PBEsol gives ordered Sc2Te0.5Se2.5 (C2) a mean atomic volume of 24.4 Å³/atom. r²SCAN predicts that Nb3V3C5N (P4/mmm) has a mean atomic volume of 10.2 Å³/atom. HSE06 predicts that YScC (P2/m) has a mean atomic volume of 20.3 Å³/atom. r²SCAN predicts that Sn2Si3C3 (Pm) (-0.5% biaxial strain in the (100) plane) has a mean atomic volume of 15.0 Å³/atom. GFN1-xTB (tight binding) gives Ti6C (P-31m) a mean atomic volume of 15.9 Å³/atom. PBEsol gives Sc2Hf2O7 (C2/m) a mean atomic volume of 14.3 Å³/atom. PBEsol gives Hf2Ti3Mn (R-3m) a mean atomic volume of 16.8 Å³/atom. HSE06 predicts that ordered Zn0.75Cd0.25Se (Amm2) has a mean atomic volume of 25.8 Å³/atom. LDA predicts that AlB2N3 (Cm) (under an applied pressure of 16 GPa) has a mean atomic volume of 7.7 Å³/atom. r2SCAN+D3(BJ) gives Y2Pt2In (Immm) a mean atomic volume of 21.6 Å³/atom. SevenNet-l3i5 (machine-learned potential) predicts that HfV3N2 (Amm2) has a mean atomic volume of 11.8 Å³/atom. SevenNet-0 (machine-learned potential) gives bct silicon (I4/mmm) (under an applied pressure of 6 GPa) a mean atomic volume of 20.0 Å³/atom. In experiments on Si (Fd-3m) at ambient pressure, the volume is 20.02 Å³/atom (300 K, diffraction). GFN1-xTB (tight binding) gives WSe3 (Pm-3m) (+2.4% biaxial strain in the (001) plane) a mean atomic volume of 30.6 Å³/atom. LDA predicts that scandium(III) sulfide (R-3c) (+1.6% isotropic strain within the (11-20) plane) has a mean atomic volume of 20.3 Å³/atom. r2SCAN+rVV10 predicts that In2ZrH6 (P-3m1) has a mean atomic volume of 10.4 Å³/atom. OFR2 predicts that ScPd4ZnGa2 (P4/mmm) has a mean atomic volume of 14.8 Å³/atom. PBEsol predicts that ordered Sc0.25In0.25Al0.5N (R3m) (+1.5% isotropic strain within the (0001) plane) has a mean atomic volume of 10.3 Å³/atom. PET-OMat-S (machine-learned potential) gives Hf4CN3 (Pmmm) a mean atomic volume of 11.9 Å³/atom. r2SCAN+D3(BJ)-ATM gives TaIrCu (Cmcm) a mean atomic volume of 15.0 Å³/atom. rVV10 gives 1T-tantalum ditelluride (P-3m1) a mean atomic volume of 28.2 Å³/atom. In the lab, TaTe2 (C2/m) shows a volume of 26.32 Å³/atom (diffraction). r²SCAN predicts that Ni3PdZn8 (Pm-3m) has a mean atomic volume of 15.2 Å³/atom. PET-OMAD-S (machine-learned potential) predicts that V3MoN4 (P-6m2) has a mean atomic volume of 8.7 Å³/atom. PBEsol gives K2BiO3F (I4mm) a mean atomic volume of 16.8 Å³/atom. r²SCAN gives TiMo3C2P2 (P3m1) a mean atomic volume of 12.6 Å³/atom.